Computed values

Calculations on CsBaFe2Br8 (space group P1) with r2SCAN+U+rVV10 yield an average net Bader charge per Cs atom of 0.87 e, an average net Bader charge per Ba atom of 1.57 e, an average net Bader charge per Fe atom of 1.31 e and an average net Bader charge per Br atom of -0.63 e. Calculations on the 193Ir Mössbauer spectrum of Ca2MnIr3Si4 (space group P-4m2) with DFT (r2SCAN) yield a mean isomer shift δ with respect to metallic iridium of 1.14 mm/s. Calculations on K2Au2Se3 (potassium gold selenide) (space group C2/c) with r2SCAN+rVV10 yield a nearest-neighbour Au–Se distance of 2.42 Å and a nearest-neighbour K–Se distance of 3.33 Å. Calculations on 6H-RbMgCl3 (space group P63/mmc) with r2SCAN+rVV10 yield a hole eff. mass (ab plane) of 2.0 m₀ and a m*h,∥c of 3.5 m₀. Calculations on C20H20F6O4PS8 (space group P-1) with r2SCAN+rVV10 yield a volume per atom of 10.8 Å3/atom. With DFT (r2SCAN), we obtain for intermetallic MgAu4 (space group Imma) a formation energy from the elements of -0.30 eV/atom. Calculations on CsAgFeCl6 (space group C2) with r2SCAN+U+rVV10 yield a ΔE_hull of 79 meV per atom and a crystallographic density Dx of 3.03 g/cc. Calculations on NdCoB5O10 (space group P21/c) with r2SCAN+U yield an effective mass of holes in the b direction of 22 m₀ and a m* of holes at 8° from the c-axis of 28 m₀. Calculations on intermetallic V3CoNi4 (space group I4/mmm) with DFT (r2SCAN) yield a B0 of 220 GPa. Calculations on SnLa4Sb2Te (space group I-4m2) with r2SCAN+rVV10 yield an average QTAIM atomic volume of La of 24.8 Å3, an average QTAIM atomic volume of Sn of 45.4 Å3, an average QTAIM atomic volume of Sb of 45.0 Å3 and an average QTAIM atomic volume of Te of 43.1 Å3. With hybrid DFT (HSE06), we obtain for Tl3TmSc2Se6 (thallium thulium scandium selenide) (space group C2/m) (remark: 4f levels left out) a computed smallest valence-to-conduction band separation at the same k-point of 1.78 eV, a computed band gap with SOC of 1.10 eV and a computed minimum direct band gap with spin-orbit coupling of 1.61 eV. With r2SCAN+rVV10, we obtain for KYCl4 (potassium yttrium chloride) (space group P2/c) a nearest-neighbour Y–Cl distance of 2.53 Å and a nearest-neighbour K–Cl distance of 3.04 Å. With DFT (r2SCAN), we obtain for IrPt2Zn5 (space group I4/mmm) an ε′(633 nm) of -7.9 and an imaginary part of the relative permittivity at 633 nm of 15. Calculations on Ni2SnS3 (space group P-3m1) with DFT (r2SCAN) yield a volume per atom of 17.4 Å3/atom. With r2SCAN+U, we obtain for SnVO4 (tin vanadium oxide) (space group Cmmm) a conduction-band effective mass of 2.70 m₀. With hybrid DFT (HSE06), we obtain for K5Li2NdF10 (potassium lithium neodymium fluoride) (space group Pnma) (remark: 4f levels left out) a computed smallest valence-to-conduction band separation at the same k-point of 8.83 eV. With DFT (r2SCAN), we obtain for Ba2Ni5Ge3 (space group Ibam) a volume per atom of 21.7 Å3/atom. With r2SCAN+rVV10, we obtain for La6Ge2SiTe3 (space group C2/m) a formation energy from the elements of -1.45 eV/atom. Calculations on Nb32N3 (niobium nitride) (space group P2/m) with DFT (r2SCAN) yield a ρλ along the worst axis of 25.7 ×10⁻¹⁶ Ω m². Calculations on Cu3Co9O16 (space group C222) with r2SCAN+U yield a formation energy from the elements of -1.15 eV/atom. Calculations on ordered LaSe0.5S0.5 (space group Pmmn) with r2SCAN+rVV10 yield a Vzz at the Se nucleus of -1.33 ×10²¹ V/m², a selenium electric field gradient (EFG) asymmetry parameter of 0.14, a Vzz at the S nucleus of 0.75 ×10²¹ V/m², a sulfur electric field gradient (EFG) asymmetry parameter of 0.12, a size of the S NMR quadrupolar coupling CQ of 1.26 MHz and a highest pure quadrupole resonance frequency of sulfur of 0.633 MHz. With DFT (r2SCAN), we obtain for AuInO2 (gold indium oxide) (space group R-3m) a pressure coefficient of the band gap dE_g/dP of 9.7 meV/GPa, a computed volume deformation potential of the band gap aV of -1.28 eV, a computed rate of change of the minimum vertical gap with the natural logarithm of volume of -3.48 eV and a K of 132 GPa. With DFT (r2SCAN), we obtain for KEuPO4 (space group Pnma) a volume per atom of 14.0 Å3/atom. Experimentally, it has a volume of 14.10 Å³/atom (diffraction). With DFT (r2SCAN), we obtain for SrAuF4 (strontium gold fluoride) (space group I4/mcm) a shear modulus of 22.5 GPa, a Young's modulus of 60.9 GPa, a Poisson's ratio ν of 0.35, a crystallographic density Dx of 6.30 g/cc, a K of 68.6 GPa and a universal anisotropy of 0.22.